Computed values

crystal, space group, case, theory, remark, result, measured
NaCl-type tin arsenide, -, -, DFT (LDA), -, density of states within about 0.4 eV of the Fermi level 0.354 states/eV per atom, -
C₂TaZr, "R3̄m, #166", "neutral nitrogen interstitial (Nᵢ), 28-atom host supercell", DFT-PBE, -, largest shift of a host atom 0.181 Å, -
Ca₃CoO₆Ti, "R3̄c, #167", -, DFT-PBEsol, -, density 4.177 g/cm³; mean distance to the nearest neighbour 2.061 Å; lattice constant a 9.215 Å; lattice constant c 10.48 Å; mean distance from Co to its 6 nearest neighbours 2.136 Å, -
sodium antimonite, "C2/c, #15", -, SCAN, doubtful: it includes the strain energy of another functional's geometry, formation energy -1.66 eV per atom, -
β-GaSe, P63/mmc, "sheet, 1 layer", DFT (LDA), -, formation energy -0.54 eV per atom, -
Ca₂O₆PbSn, "C2/m, #12", -, DFT-PBE, -, mean distance from Ca to its 5 nearest neighbours 2.404 Å, -
zinc-blende Si₀.₅Ge₀.₅, -, -, GFN1-xTB (tight binding), -, volume 23.1 Å³ per atom, -
In3Al2PAs4, R3m, "(11-20) surface, 6.3 Å film", DFT-PBEsol, doubtful: it includes the strain energy of another functional's geometry, surface energy 0.68 J/m², -
CN₃Nb₂Ta₂, "C2/m, #12", "(010)-oriented surface, 4.5 Å slab", MACE-MPA-0 (machine-learned potential), -, surface energy 2.38 J/m², -
ordered Sc₀.₅Al₀.₅N, "Pmn2₁, #31", -, MACE-MPA-0+D3(BJ) (machine-learned potential), -, shear modulus (Hill average) 71.53 GPa; Young's modulus (Hill average) 186.3 GPa, -
niobium pentoxide, "Pmmn, #59", "(010)-oriented surface, 19.3 Å slab", DFT-PBEsol, -, ionization energy 5.73 eV, Nb2O5 (phase not stated): ionisation energy 7.79 eV
tetradymite-type Sb₂SeTe₂, -, "2D slab, 2-layer stack", HSEsol, -, calculated smallest direct gap 0.618 eV, "bulk Sb2SeTe2 (R-3m): band gap 0.34 eV (296 K, optical transmission)"
ordered Mg₀.₂Hg₀.₈Te, "I4̄m2, #119", "(100)-oriented surface, 4.6 Å slab", DFT-PBEsol, -, ionization energy 5.16 eV, -
SrPbTi2O6, Pmm2, -, DFT (r2SCAN), -, lattice constant a 3.910 Å; lattice constant b 7.833 Å; lattice constant c 4.023 Å, -
InS, -, "Sb substituting for S in a sheet, 5.56% Sb", DFT-PBE, -, net spin moment of the cell 1 μB; largest spin moment on one atom 0.152 μB, -
MgCdSSe, P3m1, "neutral Cd vacancy, 36-atom cell, from the pure elements", rev-vdW-DF2, doubtful: it includes the strain energy of another functional's geometry, formation energy 3.19 eV, -
GaMgO₄Sc, "R3m, #160", -, DFT-PBE, doubtful: it includes the strain energy of another functional's geometry, formation energy -2.63 eV per atom, -
ordered Mg₀.₈₇₅Zn₀.₁₂₅O, "P2/m, #10", -, DFT-PBE, -, lattice constant a 5.214 Å; lattice constant b 3.013 Å; lattice constant c 9.986 Å, -
BaHSiTl, "P3m1, #156", "(112̄0)-oriented surface, 6.8 Å slab", DFT (LDA), -, ionization energy 3.97 eV, -
PtCu5, C2/m, "(100) surface, 15.7 Å film", MACE-MPA-0 (machine-learned potential), -, surface energy 1.45 J/m², -
Rb2B2SeS5, P21, -, DFT (r2SCAN), -, electron effective mass 1.59 electron masses, -
ZnHgSTe, P3m1, "(11-20) surface, 6.5 Å film", DFT (r2SCAN), -, electron affinity 4.07 eV, -
dicobalt carbide, "Pnnm, #58", "(100)-oriented surface, 6.5 Å slab", DFT (r2SCAN), -, magnetic moment 0.49 μB per atom, -
Al₃AsB₃P₅, "Pmm2, #25", "neutral phosphorus monovacancy (V(P)) (site 2 of 3), 24-atom host supercell", B3LYP, -, calculated gap between filled and empty levels 0.000 eV; net spin moment of the cell 1 μB; largest spin moment on one atom 0.149 μB, -